Calculated properties

According to rev-vdW-DF2, a two-dimensional crystal of MoSnS4 has a work function of 5.86 eV.
According to GGA-PBEsol, CuPt-ordered InGaSb2 (+1.5% biaxial strain parallel to (0001), zero out-of-plane strain) has a minimum optical phonon frequency ω_min at the Γ point (imaginary modes negative) of 37.11 cm-1.
According to r²SCAN+rVV10, Ga4PBi2Sb (space group I-42m) has a V/N of 27.5 Å³ per atom.
According to SevenNet-0 (machine-learned potential), Mg2ZnCu3 (space group R-3m) has a c44 of 23.72 GPa.
At the GGA-PBE level, HfZrGe2O8 (space group I-4) (biaxial ε∥ = +2%, (100) plane) shows a directionally averaged hole effective mass (harmonic mean) of 1.358 m₀, a total energy per atom referenced to zero strain of 8.425 meV atom⁻¹ and an average in-plane stress (tensile positive) of 6.428 GPa.
At the GGA-PBEsol level, CuCo2AlO4 (space group C2/m) (biaxial ε∥ = -1.5%, (001) plane) shows a theoretical E_gap of 0.00 eV.
According to PBE+U, FeTl2V2O8 (space group P4bm) has a formation enthalpy of -1.81 eV per atom.
According to GGA-PBE, CaF2-type NiSi2 has a minimum optical phonon frequency ω_min at the Γ point (imaginary modes negative) of 303.4 cm-1.
At the GGA-PBEsol level, willemite-II Si3N4 (under 12 GPa) shows a theoretical minimum direct band gap of 4.246 eV. In experiments on Si3N4 (c (cubic), Fd-3m) at ambient pressure, the band gap is 4.8 eV.
According to PBE+D3(BJ), In5Ga3Se6S2 (space group P3m1) has a directionally averaged hole effective mass (harmonic mean) of 0.202 m₀.
At the GGA-PBEsol level, Y2Ti2O5S2 (space group I4/mmm) shows an a-axis lattice constant of 3.755 angstrom, a lattice parameter c of 22.69 angstrom, a crystal density of 4.334 g cm⁻³, a mean distance to the closest neighbouring atom of 2.143 angstrom, a minimum first-shell coordination distance d_min of O of 1.800 angstrom and a longest O–neighbour distance in the first coordination sphere of 1.937 angstrom. In the lab, Y2Ti2O5S2 (I4/mmm) shows a = 3.777, c = 22.78 Å (powder X-ray diffraction).
At the MACE-MPA-0 (machine-learned potential) level, TiCo (space group R-3m) shows a formation enthalpy of -0.08 eV per atom. When TiCo (Pm-3m) is measured, the formation enthalpy is -82.6 kJ/mol, or -0.428 eV/atom (298 K, direct synthesis calorimetry).
According to GGA-PBE, Al2Ga2P3As (space group Pm) (-1.6% uniaxial deformation along [100]) has a V/N of 21.6 Å³ per atom.
According to PBE0, hydrophilite (CaCl2) has a theoretical minimum direct band gap of 7.757 eV. Experiment gives it a band gap of 10.5 eV (single crystal, XPS and quantum yield).
At the SevenNet-l3i5 (machine-learned potential) level, Cs2PbSnBr6 (space group P4/mmm) (P4/mmm order with 33% unlike pairs) shows a ΔE vs. Fm-3m order of -0.040 meV atom⁻¹.
According to HSEsol, HfSSe (space group P-3m1) has a theoretical E_gap of 0.76 eV.
According to GW (G0W0 from PBE), cubic AlN (space group F-43m) has a theoretical E_gap of 4.71 eV. In the lab, it shows a band gap of 5.34 eV (zinc blende, indirect).
According to PBE0@PBE, alpha-PbO (biaxial ε∥ = +1.5%, (001) plane) has a theoretical minimum direct band gap of 3.972 eV. In experiments on unstrained PbO (P4/nmm), the smallest direct gap is 2.84 eV (300 K, optical absorption).
According to PBE+U+D3(BJ), RbCuH2O2 (space group C2) (fixed KCuH2O2 cell) has a theoretical minimum direct band gap of 3.170 eV.
At the r²SCAN level, CSi5 (space group P3m1) shows a V/N of 16.7 Å³ per atom.
At the Stillinger-Weber (force field) level, CdHgTe2 (space group P3m1) shows a c44 of 15.42 GPa, a Poisson's ratio from the Hill-averaged bulk and shear moduli of 0.323, a vL (polycrystal) of 3.059 km/s, a transverse sound velocity vt of the polycrystalline aggregate of 1.566 km/s and a Debye temperature from elastic constants of 161.5 K.
According to PET-OMat-S+D3(BJ) (machine-learned potential), Cd4Al6O12S (space group I-43m) (-2% uniaxial deformation along [111]) has a V/N of 15.1 Å³ per atom.
According to GGA-PBE, bcc In (-2% uniaxial deformation along [111]) has a V/N of 27.2 Å³ per atom. Experiment gives unstrained In (I4/mmm) a volume of 26.02 Å³/atom (diffraction).
At the r²SCAN level, CSi2O6 (space group C2) shows a minimum optical phonon frequency ω_min at the Γ point (imaginary modes negative) of 135.7 cm-1.
At the GGA-PBE level, HfC (space group P63/mmc) shows an incompressibility of 189 GPa. In experiments on HfC (Fm-3m), the bulk modulus is 241 GPa (298 K).
According to MACE-MPA-0 (machine-learned potential), PbHgTe2 (space group P4/mmm) (fixed CdHgTe2 cell) has an incompressibility of 61 GPa.
At the HSE06@PBE level, PbHfO3 (space group I4/m) shows a theoretical E_gap of 3.39 eV. In the lab, PbHfO3 (perovskite, Pbam) shows a band gap of 3.4 eV (optical measurement).
According to PBE+U, CaHoMn2O6 (space group Pmn21) has a formation enthalpy of -2.80 eV per atom.
According to DFT-LDA, ZrGeO4 (space group I-4m2) has a formation enthalpy of -2.79 eV per atom.
According to PET-OMAD-S (machine-learned potential), TiAl2 (space group Cmmm) (+2% uniaxial strain along [010]) (remark: without LO-TO splitting) has a highest Γ-point phonon frequency of 343 cm-1.
At the HSE level, Hg2SeTe (space group P3m1) (+1% uniaxial strain along [11-20]) (remark: doubtful: the gap is so narrow that the bands may be crossed or inverted) shows a theoretical minimum direct band gap of 0.053 eV.
At the GGA-PBE level, Hg4S3Se (space group C2/m) shows a theoretical E_gap of 0.00 eV.